We ran HSE06 on Cs4SnO4 (#14) and found that its computed E_g is 3.95 eV.

When Rb2PbUO6 (Fm-3m) is calculated with HSE06, the computed E_g is 2.97 eV.

We ran HSE06 on Pb4PdS4 (#160) and found that its computed E_g is 0.00 eV.

When FeScF5 (#15) is calculated with r²SCAN+U, the computed E_g is 3.43 eV.

When LiAlGe2Si7As2 (#160) is calculated with HSE06, the computed E_g is 0.00 eV.

When antifluorite K2O (Fm-3m) is calculated with HSE06, the computed E_g is 3.15 eV.

We ran HSE06 on Na2InAlGe4 (#9) and found that its computed E_g is 0.79 eV.

We ran HSE06 on NaInSn3Ge2 (#18) and found that its computed E_g is 0.42 eV.

When 2H-MoS2 is calculated with HSE06, the computed E_g is 1.47 eV.

In experiments on SnWO4 (β (cubic), P213), the band gap is 2.7 eV (direct, approximate). We ran HSE06 on SnWO4 (#15) and found that its computed E_g is 3.12 eV.

When BaSiO3 (#2) is calculated with DD-r²SCANH with spin-orbit coupling, the computed E_g is 7.88 eV.

Measurements on ScNbO4 (P2/c) find a band gap of 4.8 eV (monoclinic wolframite-type, powder, UV-vis diffuse reflectance). We ran DD-r²SCANH with spin-orbit coupling on wolframite-type ScNbO4 and found that its computed E_g is 5.79 eV.

When Hf(CN2)2 (#60) is calculated with DD-r²SCANH with spin-orbit coupling, the computed E_g is 4.82 eV.

Experimentally, FeAsSe (P21/c) has a band gap of 0.6 eV (arsenopyrite type, ceramic, thermal gap, from resistivity at 600-900 K, resistivity vs temperature). When arsenopyrite-type FeAsSe is calculated with HSE06, the computed E_g is 1.73 eV.

We ran r²SCANh on LaYW2N6 (#7) and found that its computed E_g is 1.95 eV.

When Nb2V3Al (#166) is calculated with GGA-PBEsol, the computed E_g is 0.00 eV.